DFT results

With PBEsol, we obtain for Zn$_\text{Al}$ (6-fold site) in a sheet of Al$_2$S$_3$ (1 out of 8) (remark: doubtful) a work function of 6.53 eV.

Calculations on a nanosheet of tolbachite (Cl$_2$Cu) in C2/m, No. 12 (1L) with LDA yield a net moment of 0.33 μB/atom.

Calculations on Ta$_\text{Cd}$ in wurtz-stannite Ag$_2$CdS$_4$Si (1 out of 4) with HSE06 yield a calculated widest gap near the Fermi level of 1.496 eV, a calculated gap between filled and empty levels of 0.115 eV, a net spin moment of the cell of 1 μB and a largest spin moment on one atom of 0.285 μB. When undoped Ag2CdS4Si (Pmn21) is measured, the band gap is 2.56 eV (powder, diffuse reflectance).

With HSE06, we obtain for CsSe$_3$Sn in P$\bar{1}$, No. 2 a calculated smallest direct gap of 2.235 eV.